DFT results

- BaNiO3 (P63mc, no. 186), (0001) in-plane biaxial strain of +1%: r2SCAN (remark: doubtful) frequency of the lowest Γ-point optical mode (negative values denote imaginary frequencies) 27.23 cm-1, average ε$_{∞}$ 5.484, static refractive index n(0) averaged over directions 2.342
- LaPdCuZn intermetallic (R3m, #160), biaxial ε$_{∥}$ = -2.4%, (11$\bar{2}$0) plane: r2SCAN (11$\bar{2}$0) out-of-plane strain 2.257 %
- barium strontium oxide BaSrO$_{4}$ (Cmmm, #65): r2SCAN volume 15.4 Å^3/atom
- Na1 Rh1 S1 Se1 (R3m, #160): HSE06 calculated band gap E$_{g}$ 1.78 eV
- LuCo$_{4}$Ga intermetallic (F$\bar{4}$3m, #216): PBEsol volume 12.8 Å^3/atom
- Hf2PtSe6 (P-3m1): rVV10 (remark: doubtful: the gap is so narrow that the bands may be crossed or inverted) calculated min. direct gap 0.938 eV
- cesium lithium silver telluride CsLiAg$_{2}$Te$_{2}$ (P$\bar{3}$m1, #164): r2SCAN+D3(BJ) electron band mass 0.16 mₑ
- As1 Ge1 La2 Pd2 (P$\bar{6}$m2, #187): HSEsol+SOC calculated band gap E$_{g}$ 0.00 eV
- HfScZn$_{2}$ intermetallic (Fm$\bar{3}$m, #225): WC volume 17.6 Å^3/atom
- F1 Lu1 O3 Se1 (P2$_{1}$/m, #11): HSE06 volume 16.2 Å^3/atom
- VSnS2Te2 (P3m1): rVV10 volume 25.3 Å^3/atom
- hexagonal diamond silicon (P6$_{3}$/mmc, #194), +1.5% shear deformation between [1$\bar{1}$00] and [0001]: SCC-DFTB (tight binding) (remark: without LO-TO splitting) ω$_{max}$(Γ) 509 cm-1; vs experiment: unstrained Si (4-layer polytype, P63/mmc): highest zone-centre phonon = 516 cm⁻¹ (powder, Raman at room temperature)
- S1 Se2 Sn2 (Pm, #6): HSE06 density of states within about 0.4 eV of the Fermi energy 0.358 states/eV per atom
- I4 K2 Te1 (I4/mmm, #139): PBEsol (remark: without LO-TO splitting) ω$_{max}$(Γ) 138 cm-1
- As1 Cd1 Ge1 P1 Sn1 (P1, #1): r2SCAN volume 24.1 Å^3/atom
- lead mercury sulfide PbHgS$_{2}$ (Pmc2$_{1}$, #26): PBEsol volume 28.7 Å^3/atom
- NbRhCo$_{3}$Ni intermetallic (R3m, #160): PET-OMat-S (machine-learned potential) bulk modulus 208 GPa
- NbVMo$_{4}$ intermetallic (Cmmm, #65): r2SCAN ρ$_{calc}$ 9.379 g/cm3, mean nearest-neighbor separation 2.713 Å, lattice parameter a 4.441 Å, b-axis lattice constant 9.459 Å, cell length c 4.448 Å, average distance from the V site to its 8 nearest neighbors 2.733 Å
- gray selenium, uniaxial strain ε = +3% along [0001]: rev-vdW-DF2 strain energy per atom 4.392 meV per atom, applied uniaxial stress (σ > 0 for tension) 1.894 GPa
- Cd1 Cl6 Rb1 Sb1 (P312, #149): PET-OMat-S+D3(BJ) (machine-learned potential) polycrystalline shear modulus in the Voigt-Reuss-Hill approximation 4.63 GPa, isotropic Young's modulus in the Voigt–Reuss–Hill (VRH) scheme 12.60 GPa, elastic stiffness coefficient c$_{11}$ 30.12 GPa, elastic stiffness coefficient c$_{12}$ 20.98 GPa, elastic stiffness coefficient c$_{13}$ 11.76 GPa, elastic stiffness coefficient c$_{33}$ 12.06 GPa
- O1 Sc2 Si2 Sr2 (I4/mmm, #139): SevenNet-l3i5 (machine-learned potential) elastic stiffness coefficient c$_{44}$ 27.13 GPa, Poisson's ratio (Hill) 0.285, aggregate compressional wave velocity V$_{P}$ 5.137 km s⁻¹, polycrystalline transverse sound velocity 2.819 km s⁻¹, Debye temperature from elastic constants 331.8 K
- Cd3 Mg1 S1 Se3 (R3m, #160), +2% (0001) biaxial strain, out-of-plane dimension fixed: HSE06 calculated min. direct gap 1.775 eV, strain energy per atom 7.906 meV per atom, avg. in-plane stress (+ = tension) 2.216 GPa
- HfCdGa$_{2}$ intermetallic (P4/mmm, #123): PBEsol density of states within about 0.2 eV of the Fermi energy 0.325 states/eV per atom, average v$_{F}$ 7.667 10⁵ m/s, polycrystalline shear modulus in the Voigt-Reuss-Hill approximation 51.57 GPa, isotropic Young's modulus in the Voigt–Reuss–Hill (VRH) scheme 133.1 GPa, elastic stiffness coefficient c$_{11}$ 162.9 GPa, elastic stiffness coefficient c$_{12}$ 81.06 GPa
- V$_{2}$CSn MAX phase: r2SCAN lattice parameter a 3.116 Å, cell length c 12.83 Å, ρ$_{calc}$ 7.159 g/cm3, mean nearest-neighbor separation 2.251 Å; vs experiment: a = 2.979, c = 13.444 Å